| Formula | Space group | measured | Functional | K<sub>0</sub> [GPa] |
|---|---|---|---|---|
| tetragonal AgZn<sub>2</sub>InS<sub>4</sub> | I-42m | - | SevenNet-0 (machine-learned potential) | 60 |
| tetragonal NaGa<sub>2</sub> | I4/mmm | - | PW91 | 28 |
| alpha-Sn | Fd-3m | bulk modulus 42.6 GPa (α (diamond cubic)) | GGA-PBEsol | 42 |
| orthorhombic In<sub>3</sub>P<sub>2</sub>As | Imm2 | - | PET-OMat-S (machine-learned potential) | 54 |
| wurtzite AlP | P63mc | AlP (F-43m): bulk modulus 95 GPa | GFN1-xTB (tight binding) | 69 |
| tetragonal InGaN<sub>2</sub> | P4/mmm | - | GGA-PBEsol | 193 |
| trigonal Ti<sub>2</sub>Ta | P3m1 | - | EAM (force field) | 132 |
| In2Ga3BSb6 | P3m1 | - | PET-MAD-S 1.6 (machine-learned potential) | 49 |
| orthorhombic MoNiSiGe | Pmm2 | - | PET-OMat-S (machine-learned potential) | 167 |
| monoclinic Hg<sub>6</sub>S<sub>3</sub>Se<sub>2</sub>Te | Cm | - | PET-OMAD-S (machine-learned potential) | 50 |
| monoclinic YAlSi<sub>2</sub>O<sub>7</sub> | C2 | - | MACE-MPA-0 (machine-learned potential) | 155 |
| rhombohedral Be<sub>3</sub>MgS<sub>3</sub>Se | R3m | - | PET-OMat-S (machine-learned potential) | 73 |
| HfPtSe4 | P2/m | - | PET-OMAD-S+D3(BJ) (machine-learned potential) | 50 |
| fcc Co | - | bulk modulus 187 GPa (fcc) | AM05 | 234 |
| cubic NbN | Fm-3m | bulk modulus 292 GPa (single crystal, from measured single-crystal elastic constants) | PET-OMat-S (machine-learned potential) | 269 |
| rhombohedral Rb<sub>2</sub>MgC<sub>2</sub>O<sub>6</sub> | R-3m | - | MACE-MPA-0 (machine-learned potential) | 52 |
| C2Si | P3m1 | - | GFN1-xTB (tight binding) | 254 |
| trigonal Cu<sub>8</sub>S<sub>5</sub>Se<sub>3</sub> | P3m1 | - | PET-OMat-S (machine-learned potential) | 79 |
| trigonal TlIn<sub>3</sub>As<sub>4</sub> | P3m1 | - | GFN1-xTB (tight binding) | 49 |
| dhcp Al | - | Al (Fm-3m): bulk modulus 70 GPa (typical value) | GGA-PBEsol | 82 |
| hexagonal Y<sub>2</sub>O<sub>3</sub> | P-3m1 | Y2O3 (Ia-3): bulk modulus 146 GPa (powder, equation of state) | GGA-PBE | 140 |
| monoclinic PdCo<sub>3</sub>Si<sub>4</sub> | Pm | - | GFN1-xTB (tight binding) | 162 |
| GeSi4C5 | R3m | - | GFN1-xTB (tight binding) | 197 |
| Heusler TiRu<sub>2</sub>Al | Fm-3m | - | r2SCAN+rVV10 | 232 |